Simulation summary

1. CaS (F-43m), Se substituting for S, 1 in 16: DFT-PBE lattice constant a 6.325 Å, mean distance from the doped site to its 4 nearest neighbours 2.837 Å, change in volume per atom 0.820 %
2. M'-YTaO4 (P2/c): DFT-r2SCAN lattice constant a 5.121 Å, lattice constant b 5.466 Å, lattice constant c 5.311 Å; vs measured: a = 5.109, c = 5.296 Å (powder, synchrotron X-ray diffraction, on the paper's own axes)
3. Mo₃NbS₄Se₄ (P3m1), As at the Se position (site 1 of 4), 1 in 12: PBE+D3(BJ) lattice constant a 3.253 Å, lattice constant c 24.40 Å, mean distance from the doped site to its 3 nearest neighbours 2.554 Å, change in volume per atom -0.521 %
4. Pt2PbO4 (P-1), N substituting for O (site 4 of 4), 6.25% N: DFT-PBEsol lattice constant a 5.552 Å, lattice constant b 6.129 Å, lattice constant c 6.659 Å, mean distance from the doped site to its 3 nearest neighbours 1.939 Å, change in volume per atom -0.244 %
5. KLiSnN₂ (P4̄m2), Sb at the Sn position, 1 in 6: DFT-PBEsol lattice constant a 3.716 Å, lattice constant c 6.224 Å, mean distance from the doped site to its 4 nearest neighbours 2.060 Å, change in volume per atom 1.113 %
6. Bi3SbS2TeSe3 (Cm): r²SCAN+D3(BJ) lattice constant a 19.59 Å, lattice constant b 4.115 Å, lattice constant c 7.130 Å, density 6.852 g/cm³, mean distance to the nearest neighbour 2.826 Å, β of the conventional cell 96.87 °
7. ordered NbW₀.₅Mo₀.₅S₄ (P6̄m2), Br at the S position (site 1 of 4), 1 in 24: rev-vdW-DF2 lattice constant a 3.246 Å, lattice constant c 24.60 Å, mean distance from the doped site to its 3 nearest neighbours 2.650 Å, change in volume per atom 0.935 %
8. La₃Al₁₁ (C2/m): DFT-r2SCAN lattice constant a 13.85 Å, lattice constant b 10.09 Å, lattice constant c 4.423 Å
9. ordered Mg₀.₈₇₅Zn₀.₁₂₅O (Cmmm), N at the O position (site 3 of 4), 1 in 16: DFT (LDA) lattice constant a 5.911 Å, lattice constant b 11.84 Å, lattice constant c 4.182 Å, mean distance from the doped site to its 6 nearest neighbours 2.105 Å, change in volume per atom 0.929 %
10. ordered Hf₀.₂₅Zr₀.₅Ti₀.₂₅S₂ (Amm2): PBE+D3(BJ) lattice constant a 3.575 Å, lattice constant b 9.961 Å, lattice constant c 14.83 Å, density 4.183 g/cm³, mean distance to the nearest neighbour 2.425 Å, mean spacing of the layers 7.416 Å
11. D019 Ti₃Ga (P6₃/mmc), Al at the Ga position, 1 in 6: DFT-r2SCAN lattice constant a 5.698 Å, lattice constant c 4.617 Å, mean distance from the doped site to its 12 nearest neighbours 2.833 Å, change in volume per atom 0.381 %
12. PbCdTe2 (R3m), Zn substituting for Cd, 1 in 7: PBE+D3(BJ) lattice constant a 4.514 Å, lattice constant c 24.93 Å, mean distance from the doped site to its 4 nearest neighbours 2.649 Å, change in volume per atom -1.369 %
13. indium monotelluride (InTe) (C2/m): DFT-PBEsol lattice constant a 12.20 Å, lattice constant b 4.421 Å, lattice constant c 4.758 Å, density 6.671 g/cm³, mean distance to the nearest neighbour 2.851 Å, β of the conventional cell 109.8 °; vs measured: InTe (tetragonal, I4/mcm): density = 6.29 g/cm³
14. InBP₂ (R3m), Zn at the In position, 14.3% Zn: DFT-PBE lattice constant a 3.624 Å, lattice constant c 18.91 Å, mean distance from the doped site to its 4 nearest neighbours 2.321 Å, change in volume per atom -3.256 %
15. TaW₂CN₂ (Cm), P at the N position (next to 3 Ta and 3 W), 16.7% P: DFT-PBE lattice constant a 7.770 Å, lattice constant b 2.972 Å, lattice constant c 5.912 Å, mean distance from the doped site to its 6 nearest neighbours 2.353 Å, change in volume per atom 5.063 %
16. Cs₂MnTe₂ (C2/c), Fe at the Mn position, 1 in 6: DFT-r2SCAN lattice constant a 10.73 Å, lattice constant b 15.40 Å, lattice constant c 7.152 Å, mean distance from the doped site to its 4 nearest neighbours 2.710 Å, change in volume per atom -0.430 %
17. ordered ZnTe₀.₇₅S₀.₂₅ (P4̄3m), Cu at the Zn position, 12.5% Cu: DFT-PBE lattice constant a 5.963 Å, mean distance from the doped site to its 4 nearest neighbours 2.533 Å, change in volume per atom -1.950 %
18. Sc₂InN₃ (C2/m): DFT-PBE lattice constant a 5.622 Å, lattice constant b 9.731 Å, lattice constant c 5.592 Å, density 5.689 g/cm³, mean distance to the nearest neighbour 2.255 Å, β of the conventional cell 109.7 °
19. FeCoPtNi (P4mm): DFT (LDA) lattice constant a 2.582 Å, lattice constant c 6.983 Å, density 13.15 g/cm³, mean distance to the nearest neighbour 2.472 Å, shortest distance between two atoms 2.427 Å
20. ScCuOTe (Pmm2), Ca substituting for Sc, 25% Ca: DFT-PBEsol lattice constant a 3.769 Å, lattice constant b 4.153 Å, lattice constant c 4.699 Å, mean distance from the doped site to its 2 nearest neighbours 2.180 Å, change in volume per atom 3.898 %
21. ordered Sn₀.₅Ge₀.₅Se₀.₅Te₀.₅ (R3m): DFT-PBEsol lattice constant a 4.181 Å, lattice constant c 20.89 Å
22. ordered Si₀.₅Sn₀.₅ (Cm), Ge at the Si position (site 5 of 5), 1 in 15: DFT-r2SCAN lattice constant a 7.381 Å, lattice constant b 4.263 Å, lattice constant c 17.53 Å, mean distance from the doped site to its 4 nearest neighbours 2.642 Å, change in volume per atom 0.356 %
23. SnMoS₄ (Pmmn): PBE+D3(BJ) lattice constant a 3.346 Å, lattice constant b 11.52 Å, lattice constant c 6.212 Å, density 4.757 g/cm³, mean distance to the nearest neighbour 2.446 Å, mean spacing of the layers 5.759 Å
24. OsFe₃B₄ (Pm): DFT-PBE lattice constant a 4.101 Å, lattice constant b 2.956 Å, lattice constant c 5.672 Å, density 9.684 g/cm³, mean distance to the nearest neighbour 1.976 Å, β of the conventional cell 90.05 °
25. ordered AlAs₀.₅Sb₀.₅ (P3m1): DFT-r2SCAN lattice constant a 4.180 Å, lattice constant c 6.902 Å, density 3.985 g/cm³, mean distance to the nearest neighbour 2.522 Å, mean distance from Al to its 4 nearest neighbours 2.571 Å
26. PdAu (R3̄m): DFT-r2SCAN lattice constant a 2.853 Å, lattice constant c 13.83 Å
27. Si₉C₈N (R3m), far pair: DFT (LDA) lattice constant a 9.147 Å, lattice constant c 14.98 Å, shortest distance between the two N atoms 5.000 Å
28. NaZnAs (P4/nmm), Ga at the Zn position, 1 in 8: DFT-PBEsol lattice constant a 4.181 Å, lattice constant c 6.993 Å, mean distance from the doped site to its 4 nearest neighbours 2.578 Å, change in volume per atom 2.157 %
29. hafnium ditelluride (HfTe₂) (P3̄m1): PBE+D3(BJ) lattice constant a 3.887 Å, lattice constant c 6.568 Å, density 8.378 g/cm³, mean distance to the nearest neighbour 2.872 Å, mean spacing of the layers 6.568 Å; vs measured: a = 3.951, c = 6.659 Å (CdI2 type)
30. ordered In₀.₅Al₀.₅As₀.₅Sb₀.₅ (P3m1): DFT-PBEsol lattice constant a 4.327 Å, lattice constant c 7.088 Å
31. ordered Si₀.₁₂₅Ge₀.₈₇₅ (P4̄3m), P at the Ge position (next to 4 Ge), 1 in 56: DFT-PBE lattice constant a 5.723 Å, mean distance from the doped site to its 4 nearest neighbours 2.458 Å, change in volume per atom 0.086 %
32. LaAsO₃ (P2₁/m): DFT-PBE lattice constant a 4.462 Å, lattice constant b 5.405 Å, lattice constant c 6.293 Å, density 5.958 g/cm³, mean distance to the nearest neighbour 1.956 Å, β of the conventional cell 105.9 °; vs measured: a = 4.429, b = 5.314, c = 6.228 Å (single crystal, on the paper's own axes)